DFT results

## delta-Pd2Al3(10-10), film thickness 18.2 Å
hybrid DFT (HSE06) results
calculated electronic band gap: 0.00 eV

## monoclinic LaCO (C2/m), P replacing C, 1/8 substitution
rMS-RPBEl results
net magnetic moment of the simulation cell (spin only): 0.999 μB
maximum local spin moment: 0.198 μB

## monoclinic Mg3Cd2Zn3O8 (Cm), neutral Zn vacancy (site 3 of 3), simulation box of 32 atoms
DFT (r2SCAN) results
average nearest-neighbor outward relaxation at the defect site: 0.228 Å
displacement d_max of the most displaced host atom: 0.337 Å

## triclinic Mg2Hg4S2TeSe3 (P1)
PET-OMat-S+D3(BJ) (machine-learned potential) results
bulk modulus B0: 48 GPa

## tetragonal Si11C (P-4m2), Ge replacing Si (site 4 of 6), 1/44 substitution
SevenNet-l3i5 (machine-learned potential) results
substitutional energy: 0.08 eV

## hexagonal Cu3In(0001) (P63/mmc), film thickness 4.3 Å
PBEsol+D3(BJ) results
remark: doubtful: it includes the strain energy of another functional's geometry
surface energy γ: 1.89 J/m2

## trigonal Zn3S2Te (P3m1)
PET-OMat-S (machine-learned potential) results
E_f: -0.64 eV/atom

## ramsdellite TiO2(100) (Pnma), film thickness 18.8 Å
HSE03 results
calculated Eg (direct): 4.061 eV
experiment: bulk TiO2 (anatase, I41/amd): smallest direct gap = 3.98 eV (experiment quoted from earlier work)